Computed values

1. CsAuBiAs [Cmc2$_{1}$]: r2SCAN+rVV10 volume per atom 35.0 A^3/atom
2. ZrNCl [R-3m]: DFT-r2SCAN volume per atom 18.0 A^3/atom [measured: volume = 17.29 Å³/atom (diffraction)]